[hybrid DFT (HSE06)] rock-salt ZrN in Fm-3m: theoretical electronic band gap = 0.00 eV; vs measured: band gap 0 eV (a metal, no gap)
[DFT (LDA)] orthorhombic ordered Si0.5Ge0.5 in Pnnm, substitutional Sb impurity at the Ge site, on 1 of 16 sublattice sites (remark: doubtful: it includes the strain energy of another functional's geometry): ΔE_sub = 0.97 eV
[DFT-PBEsol] monoclinic Mg3CdZn2Se6 in Cm, neutral Mg monovacancy (site 1 of 3), supercell of 36 atoms (remark: doubtful: the moment doesn't fit the electron count, so bands are partly filled on this k-mesh): net μ_spin per cell = 1.25 μ_B, largest on-site spin moment = 0.180 μ_B
[DFT (r2SCAN)] monoclinic ordered Ge0.6875Si0.3125 in Cm: cell parameter a = 6.845 Å, unit cell dimension b = 3.953 Å, c-axis length = 25.93 Å
[DFT-PBEsol] LiNi2Si, (110) film, about 10 Å thick, with Cd for the outermost Li: theoretical electronic band gap = 0.00 eV
[HSEsol] hexagonal CsPo in P63/mmc, (11-20) slab, 12.4 Å thin film: theoretical electronic band gap = 0.00 eV
[DFT (r2SCAN)] tetragonal Nb2VC2 in P4/mbm: average DOS within approximately ±0.4 eV of the Fermi level = 0.449 states/eV per atom, GH = 157.7 GPa, E_Hill = 398.8 GPa, single-crystal elastic constant C11 = 491.2 GPa, single-crystal elastic constant C12 = 179.8 GPa, single-crystal elastic constant C13 = 176.0 GPa
[r²SCAN+SOC] trigonal Zr3Pt2PdZn3 in P31m, neutral N interstitial, vs. pure elements, 27 atoms/cell (remark: doubtful: it includes the strain energy of another functional's geometry): defect formation energy = -0.61 eV
[DFT-PBEsol] Mg5Rh4Ga2 in P-1, (001) surface, 22.4 Å film: average DOS within approximately ±0.2 eV of the Fermi level = 0.325 states/eV per atom
[PET-MAD-S 1.6 (machine-learned potential)] monoclinic ordered NbAs0.5P0.5 in Pc, neutral Nb monovacancy (next to 4 As and 2 P), vs. pure elements, 32 atoms/cell: defect formation energy = 2.68 eV
[DFT-PBEsol] rhombohedral Hf3Cr2C2N3 in R3m, substitutional P impurity at the N site (site 1 of 3), on 1 of 12 sublattice sites (remark: doubtful): net μ_spin per cell = 14.05 μ_B
[DFT (r2SCAN)] WCo5Al4 in P4/mmm, (110) surface, 7.8 Å film: average DOS within approximately ±0.2 eV of the Fermi level = 0.695 states/eV per atom
[hybrid DFT (HSE06)] tetragonal Zr3PbO8 in I-42m, neutral O monovacancy (3-fold site), vs. pure elements, 24 atoms/cell: defect formation energy = 2.06 eV
[hybrid DFT (HSE06)] HfZr3Nb, (010)-cut slab, thickness t ≈ 14 Å (ordered-cell indices), Ti substitution at the outermost Zr sites: work function φ = 3.94 eV
[hybrid DFT (HSE06)] orthorhombic Ca2PN3 in Cmce, (001) slab, 11.2 Å thin film: average nearest-neighbour interatomic distance = 1.876 Å, film thickness (nucleus to nucleus) = 10.09 Å, shortest interatomic distance d_min = 1.592 Å
[PET-OMAD-S+D3(BJ) (machine-learned potential)] monoclinic In4Ga3AlSb8 in Pm, neutral antisite In on the Ga sublattice (site 2 of 3), vs. pure elements, 32 atoms/cell: defect formation energy = 0.19 eV